DFT-PBEsol gives Sr2HfNbSe6 (space group P4/mmm) a V/N of 26.3 Å³/atom.

DFT-HSE06 predicts that Al2 Mg1 Se4 (space group #111) (P222 configuration) has a total energy with respect to the P-42m-ordered phase of -0.058 meV/atom.

As measured, VPt (P4/mmm) at ambient pressure has a volume of 14.08 Å³/atom (diffraction). DFT-r2SCAN gives B19 VPt (at a pressure of 5 GPa) a V/N of 13.8 Å³/atom.

SOGGA gives Ru1 Si1 (space group #14) an average DOS within approximately ±0.2 eV of the Fermi level of 0.521 states/eV per atom.

DFT (LDA) gives B6 Cr1 V2 (space group #191) an average DOS within approximately ±0.2 eV of the Fermi level of 0.433 states/eV per atom and a maximum local spin moment of 0.000 Bohr magnetons.

SevenNet-l3i5 (machine-learned potential) gives NiCo2CuSn4 (space group C2/m) a G_Hill of 19.81 GPa, an E_Hill of 56.24 GPa, a Poisson's ratio νH in the Hill approximation of 0.419, a polycrystalline longitudinal elastic wave velocity vl of 4.127 km/s, an aggregate shear-wave velocity VS of 1.539 km/s and a Debye temperature from elastic constants of 199.4 K.

DFT-HSE06 predicts that Ag1 Ca1 Pb2 Pd1 (space group #119) has a calculated Eg of 0.00 eV.

r2SCAN+rVV10 predicts that Al3Ga4N4P3 (space group Imm2) has a cell length a of 3.475 angstrom, a b of 3.478 angstrom, a cell parameter along the c axis of 33.66 angstrom, a ρ_calc of 4.153 g/cm3, a mean NN distance of 2.080 angstrom and a shortest center-to-vertex distance in the P coordination polyhedron of 2.271 angstrom.

OFR2 predicts that Sc2Pd4ZnIn (space group R-3m) has a calculated Eg of 0.00 eV.

SevenNet-0 (machine-learned potential) predicts that LaYFe2CSi2 (space group Cm) has a V/N of 16.6 Å³/atom.

TASK gives Hg1 Mg1 Se3 Zn1 (space group #186) (at a pressure of 6 GPa) a hole effective mass (harmonic mean over directions) of 0.491 m_e.

SevenNet-l3i5 (machine-learned potential) predicts that Cl4 F2 K2 Se1 (space group #139) has a lowest q = 0 optical phonon frequency ν_opt (minus sign if imaginary) of -57.14 cm^-1.

DFT-PBEsol gives Fe9 Ge1 (space group #12) (uniaxial strain ε = +1.6% along [001]) (remark: doubtful) an average DOS within approximately ±0.2 eV of the Fermi level of 0.810 states/eV per atom.

DFT-r2SCAN gives Hf3Zr2N4 (space group C2/m) (+1.2% biaxial strain in the (001) plane) a longest center-to-vertex distance in the N coordination polyhedron of 2.364 angstrom and an out-of-plane strain normal to (001) of -0.909 %.

HSE12s gives ordered Zn0.25Hg0.75S0.25Te0.75 (space group #25) a calculated minimum direct band gap of 0.332 eV.

TASK predicts that O2 Sc1 (space group #12) (-1.2% equibiaxial strain in (001)) has an effective mass of electrons of 1.47 m_e.

WC gives BaRhO3 (space group P63/mmc) a ΔHf of -1.68 eV per atom.

DFT-PBEsol predicts that Au2 Ba3 O1 Sr1 (space group #1) has a ρ_calc of 6.905 g/cm3, a mean NN distance of 2.823 angstrom, a cell length a of 7.115 angstrom, a b of 7.246 angstrom and a cell parameter along the c axis of 9.198 angstrom.

MACE-MPA-0 (machine-learned potential) predicts that Ag3 K1 O6 Rb2 (space group #12) (C2/m configuration, 33% heteroatomic pairs) has a V/N of 18.0 Å³/atom.

DFT-r2SCAN gives ordered Cd0.125Mg0.875S0.75Se0.25 (space group #156) an effective mass of electrons of 0.31 m_e.

In experiments on PVO4 (Cmcm), the ordered moment is 0.8 μB (for V, at 2 K, by neutron diffraction, on a powder). PBEsol+U predicts that CrVO4-type PVO4 (space group Cmcm) (spins parallel) has a maximum local spin moment of 1.915 Bohr magnetons.

r2SCAN+rVV10 predicts that I3 Sb1 (space group #12) (in the unit cell of RuI3) has a K0 of 54 GPa.

In experiments on P (black phosphorus, Cmce) at ambient pressure, the band gap is 0.3 eV (bulk). r2SCAN+D3(BJ) gives P (space group #221) (at a pressure of 10 GPa) a calculated Eg of 0.00 eV.

DFT-HSE06 gives PdAuAgSn2 (space group P3m1) an average DOS within approximately ±0.2 eV of the Fermi level of 0.265 states/eV per atom.